formula, space group, case, experiment, functional, remark, result
Cu2HgGeSTe3, Cm, "(010) surface, 8.5 Å film", -, SCAN+rVV10, doubtful: it includes the strain energy of another functional's geometry, surface energy 0.48 J/m2
orthorhombic ordered In0.5Al0.5P, Pmm2, "neutral vacancy on the In sublattice (site 3 of 3), 24-atom supercell", "In0.5Al0.5P (alloy, F-43m): smallest direct gap 2.69 eV (film, 5 K)", DFT-r2SCAN, doubtful, theoretical widest gap near the Fermi level 0.833 eV
rhombohedral PtRb4As2, R-3m, "(11-20)-oriented surface, 11.6 Å slab", -, AM05, -, theoretical band gap 0.00 eV
orthorhombic GaZnMg6, Amm2, "neutral vacancy on the Mg sublattice (site 2 of 4), 32-atom supercell", -, DFT-PBEsol, -, density of states within about 0.4 eV of the Fermi level 0.362 states/eV per atom
V3Cr5, Im-3m, -, -, DFT (LDA), -, density of states within about 0.4 eV of the Fermi level 0.782 states/eV per atom
monoclinic CdK2Cl4, C2/m, "(100)-oriented surface, 11.5 Å slab", -, DFT-PBEsol, -, electron affinity 2.41 eV
trigonal Zn2Sc2O5, P-3m1, "neutral vacancy on the O sublattice (next to 3 Sc and 3 Zn), 36-atom supercell", -, DFT-r2SCAN, -, mean outward shift of the defect site's first shell of neighbours -0.049 Å; largest shift of a host atom 0.784 Å
orthorhombic AgLa6Mg5, Cmmm, "neutral Ag-on-La antisite defect (14-fold site), 36-atom supercell", -, DFT-r2SCAN, -, density of states within about 0.4 eV of the Fermi level 0.995 states/eV per atom
Ga4TeSeS2, -, nanosheet, -, DFT (LDA), -, hole mass (harmonic mean over directions) 0.220 m_e
hexagonal HfTe, P-6m2, "neutral Te self-interstitial, 36-atom simulation cell, Te-rich chemical potentials", -, PET-MAD-S 1.6 (machine-learned potential), -, formation energy 4.63 eV
CrB-type NbB, Cmcm, "Ir atom occupying a Nb lattice site, 1 of 14 replaced", -, DFT-HSE06, doubtful: it includes the strain energy of another functional's geometry, substitution energy 2.13 eV
BaTiNiAs2, I-4m2, -, -, DFT-r2SCAN, -, volume 21.8 Å³/atom